How well do first-principles methods describe P2Te4O13 (P21/c)?

Density. Calculations give 4.99 g/cm³ with r2SCAN+rVV10 and 4.96 g/cm³ with r2SCAN+D4. In the lab it is 4.9 g/cm³ (measured density).

Volume. Calculations give 13.76 Å³/atom with r2SCAN+D4 and 13.66 Å³/atom with r2SCAN+rVV10. Measurements give 13.76 Å³/atom (diffraction).